Simulation summary

TiGe₂O₆ (space group C2) / rigid-ion Morse (force field) / transverse acoustic velocity vT in polycrystalline form 2.525 km s⁻¹ / Debye temperature ΘD from the average sound velocity 307.6 K
As2Sb2SeS5, sheet / GGA-PBEsol / ΔEf -0.18 eV per atom
Hf₃S₄Se₂ (space group Cm), 2D form, 1-layer slab / PBE+D3(BJ) / average distance from each atom to its closest neighbor 2.564 angstrom / vertical distance between the top and bottom atoms 3.077 angstrom / a 3.654 angstrom / length of lattice vector b 18.94 angstrom
TiVO4 (space group I-4m2) / PET-OMat-S (machine-learned potential) / single-crystal elastic constant C11 109.3 GPa / single-crystal elastic constant C12 329.2 GPa / single-crystal elastic constant C13 128.8 GPa / single-crystal elastic constant C33 189.1 GPa / single-crystal elastic constant C44 45.16 GPa
BaPbAlTaO₆ (space group I4̄m2) / LDA / calculated maximum gap around the Fermi energy 3.282 eV / calculated HOMO-LUMO energy gap ΔEHL 3.282 eV
Au2Mg (space group I4/mmm), Zn substituting for Mg, 11.1% Zn / r²SCAN / a 3.437 angstrom / lattice constant c 8.847 angstrom / average bond length at the dopant site (10 nearest neighbors) 2.835 angstrom / volume change per atom -0.612 %
Li₄Cd₂SiGeO₈ (space group Pm) / GGA-PBE / directional harmonic mean hole mass ⟨1/mh*⟩⁻¹ 2.031 mₑ
RbAgB2F8 (space group Amm2) / PET-MAD-S 1.6+D3(BJ) (machine-learned potential) (remark: doubtful: the cell and its end members may not have kept one structure) / excess enthalpy over a mechanical mixture of Cmcm RbBF₄ and Cmcm AgBF₄ 25.10 meV atom⁻¹
tungsten sulfide WS₂, neutral tungsten vacancy in a sheet, 36-site supercell / HSE / E_vac − E_VBM 6.01 eV
Ag2CO3 (space group P21/m) / GW (G₀W₀@PBE) / calculated band-gap energy 1.79 eV [experiment: band gap = 2.5 eV (monoclinic)]
hafnium zirconium tantalum oxide HfZrTa₂O₈ (space group Pm), neutral native oxygen interstitial, 24-atom supercell, elemental reference states / r²SCAN / defect formation energy -2.94 eV
rock-salt PbSe (space group Fm3̄m) / PET-OMat-S (machine-learned potential) / atomic volume 30.0 Å3/atom [experiment: volume = 28.67 Å³/atom (298 K, diffraction)]
Mo3WSi8 (space group Immm), (010) surface, 7.8 Å film / GGA-PBEsol / DOS near EF (about ±0.2 eV) 0.592 states/eV per atom
cubic K₂PtBr₆ (1 1 1) (space group Fm3̄m), thickness t = 11.5 Å / GGA-PBE / surface energy per unit area 0.06 J/m2
ZrSeTe (space group P3m1), sheet, 3 layers / PBE+D3(BJ) (remark: doubtful) / electron work function 4.88 eV
tantalum niobium phosphide TaNbP₂ (space group Cm) / GGA-PBE (remark: doubtful) / G_Hill 108.8 GPa / VRH Young's modulus 275.4 GPa / Poisson's ratio (Voigt–Reuss–Hill average) 0.266 / vL (polycrystal) 6.249 km s⁻¹ / transverse acoustic velocity vT in polycrystalline form 3.528 km s⁻¹ / Debye temperature ΘD from the average sound velocity 464.1 K
aluminum oxide Al₂O₃ (space group P3₁21), (0001) surface, thickness t = 11.0 Å / GGA-PBEsol / E_vac − E_VBM 7.04 eV
iridium cobalt nickel silicide IrCoNiSi₆ (space group I4mm) / SevenNet-l3i5 (machine-learned potential) / atomic volume 13.8 Å3/atom
EuGe2-type CaSi₂ (112̄0), thickness t = 7.8 Å / GGA-PBE / surface energy per unit area 0.79 J/m2
Sn₃GeC₄, 2D form / GGA-PBE / E_vac − E_VBM 4.64 eV
yttrium aluminum oxide YAlO₃ (space group R3̄c), (112̄0) surface, thickness t = 10.6 Å / MACE-MPA-0 (machine-learned potential) / surface energy per unit area 1.18 J/m2
Ru / AM05 / calculated band-gap energy 0.00 eV [experiment: band gap = 0 eV (hexagonal, a metal, no gap)]
In2Ga3As5 (space group R3m), (11-20) surface, 8.2 Å film / GGA-PBE / E_vac − E_VBM 4.94 eV
intermetallic ThAu (space group Cmcm), hafnium dopant on a thorium site, on 1 of 12 sublattice sites / r²SCAN / DOS near EF (about ±0.4 eV) 0.930 states/eV per atom